Calculated properties

Mg₂Na₂CS (space group P4mm, tetragonal), -1.5% isotropic strain within the (001) plane
functional: HSE06@PBE
calculated band gap: 1.5 eV

layered hexagonal scandium nitride
functional: PBEsol
calculated band gap: 0.3 eV
observed: ScN (Fm-3m): band gap 0.9 eV

TiPb₂AsO₆ (space group Fm3̄m, cubic), P = 4 GPa
functional: r²SCAN
calculated band gap: 0.0 eV

dimanganese phosphide (Mn₂P) (space group P6̄2m, hexagonal), ferromagnetic
functional: LAK
calculated band gap: 0.0 eV
observed: Mn2P (P-62m): band gap 0 eV (a metal, no gap)

InAl5N6 (space group Cm)
functional: HSE06@PBE
calculated band gap: 3.6 eV

PtRu₂ (space group P6₃/mmc, hexagonal), using the Ru₂Ni cell parameters
functional: WC
calculated band gap: 0.0 eV

Sn3S4Se2, sheet
functional: PBE0@PBE
calculated band gap: 2.5 eV

arsenic trichloride (AsCl₃) (space group R3̄, rhombohedral), P = 1 GPa
functional: HSE06@PBE
calculated band gap: 4.6 eV

ZnHf₃ (space group Pmm2, orthorhombic)
functional: LDA (VWN)
calculated band gap: 0.0 eV

SnMg₄SiO₈ (space group F4̄3m, cubic), -2.4% isotropic strain within the (001) plane
functional: PBEsol
calculated band gap: 3.2 eV

PZT 50/50 (Pb₂ZrTiO₆) (space group I4/m, tetragonal), -1.5% isotropic strain within the (001) plane
functional: LDA
calculated band gap: 1.9 eV

ordered InSe₀.₇₅S₀.₂₅ (space group P3̄m1, trigonal), ordered P3̄m1 structure with 17% unlike-atom pairs
functional: HSE06
calculated band gap: 1.3 eV